DFT results

Y$_{4}$AsSbBi$_{2}$ (P2/m, no. 10) by r2SCAN+SOC -> N(E) within ~0.2 eV of E$_{F}$ 0.140 states/eV per atom
Cd$_{2}$GeO$_{4}$ (C2/m, no. 12) by DFT-LDA -> effective mass of electrons 0.18 m0 [observed: Cd2GeO4 (amorphous): electron mass = 0.33 m_e]
SrScCuTe$_{3}$ (Cmcm, no. 63) by r2SCAN meta-GGA -> ΔE$_{f}$ -1.31 eV/atom
CuAgGaAlO$_{4}$ (I$\bar{4}$, no. 82) by r2SCAN meta-GGA -> N(E) within ~0.4 eV of E$_{F}$ 0.490 states/eV per atom, maximum phonon frequency at Γ (simulation cell) 757.0 cm-1
K2LuTlI6 (R3) by HSE06 hybrid DFT -> calculated direct band gap 4.229 eV
Ga$_{2}$BiSbS$_{4}$ (P2, no. 3) by DFT-LDA (remark: doubtful: the cell and its end members may not have kept one structure) -> excess enthalpy over a mechanical mixture of P2/c GaBiS$_{2}$ and P2/c GaSbS$_{2}$ -0.393 meV atom⁻¹
Ba$_{4}$Zn (I4/m, no. 87) by HSEsol -> cell volume per atom 49.2 Å3/atom
GaAlB$_{2}$P$_{4}$ (Pm, no. 6) by MGGAC -> calculated energy band gap 1.16 eV
LaPdAuZn (R3m) by DFT-LDA -> calculated energy band gap 0.00 eV
RhGe$_{2}$ (Fm$\bar{3}$m, no. 225) by DFT (PBEsol) -> N(E) within ~0.2 eV of E$_{F}$ 0.403 states/eV per atom, average v$_{F}$ 7.344 10⁵ m/s, isotropic shear modulus μ (Hill approximation) 18.25 GPa, modulus of elasticity (Hill average) 52.47 GPa, c$_{11}$ 161.5 GPa, c$_{12}$ 129.6 GPa
ZnSe, +2% isotropic strain within the (110) plane by r2SCAN meta-GGA -> density ρ 5.141 g/cm3, nearest-neighbor distance averaged over all atoms 2.465 Å, shortest Se–X distance (X in the first shell) 2.465 Å, maximum distance from Se to its first-shell neighbors 2.484 Å, strain along the (110) plane normal -1.386 % [observed: unstrained ZnSe (zincblende, F-43m): density = 5.27 g/cm³]
Rh$_{2}$ZnIn (P4/mmm, no. 123), -1% isotropic strain within the (110) plane by PET-OMat-S (machine-learned potential) -> cell volume per atom 15.2 Å3/atom
η-AuSn$_{4}$ (Ccce, no. 68), uniaxial [100] strain of -1.5% by r2SCAN meta-GGA -> N(E) within ~0.2 eV of E$_{F}$ 0.396 states/eV per atom, uniaxial tensile stress (negative in compression) -1.173 GPa
α-CF$_{4}$, at 2 gigapascals by r2SCAN+D3(BJ) -> cell volume per atom 10.9 Å3/atom [observed: CF4 (C2/c) at ambient pressure: volume = 13.32 Å³/atom (diffraction)]
HfZrTiSSe$_{5}$ (P1, no. 1) by r2SCAN+D3(BJ) -> density ρ 5.763 g/cm3, nearest-neighbor distance averaged over all atoms 2.540 Å, length of lattice vector a 6.103 Å, b-axis lattice constant 6.364 Å, c-axis length 6.373 Å, mean bond length at the Hf site for 6-fold coordination 2.634 Å
Cs$_{2}$PtF$_{6}$ (Fm$\bar{3}$m, no. 225) by HSE06 hybrid DFT -> ΔE$_{f}$ -2.29 eV/atom
Cu$_{3}$AuAg$_{8}$ (C2/m, no. 12) by DFT (PBEsol) (remark: doubtful: the cell and its end members may not have kept one structure) -> excess enthalpy over a mechanical mixture of Immm AuAg$_{2}$ and Immm CuAg$_{2}$ 18.44 meV atom⁻¹
YScAl$_{2}$N$_{4}$ (P2/m, no. 10) by PET-MAD-S 1.6 (machine-learned potential) -> ΔE$_{f}$ -1.62 eV/atom
GaAs (Cmc2$_{1}$, no. 36) by DFT (PBEsol) -> incompressibility 69 GPa [observed: GaAs (F-43m): bulk modulus = 74.8 GPa]
zincblende Si$_{0.5}$Ge$_{0.5}$, at 3 gigapascals by WC -> calculated energy band gap 0.42 eV [observed: Si0.5Ge0.5 (alloy, amorphous): optical gap = 1.45 eV (film, hydrogenated a-Si,Ge:H, about 50 at.% Ge, glow discharge, Tauc plot)]
CsBrF$_{2}$ (Pnnm, no. 58) by SevenNet-0 (machine-learned potential) (remark: doubtful: it relaxed to a cell whose proportions differ from the given one's by over 8%) -> cell volume per atom 29.2 Å3/atom
CsScS$_{2}$ (P6$_{3}$/mmc, no. 194), uniaxial [1$\bar{1}$00] strain of -1.5% by DFT (PBEsol) -> energy difference ΔE with respect to the unstrained lattice 1.372 meV atom⁻¹, uniaxial tensile stress (negative in compression) -1.122 GPa
1T-PtSe$_{2}$ by optB88-vdW -> cell volume per atom 22.1 Å3/atom [observed: volume = 20.18 Å³/atom (diffraction)]
KNaZn2P2 (P-3m1) by WC -> effective mass of electrons 0.13 m0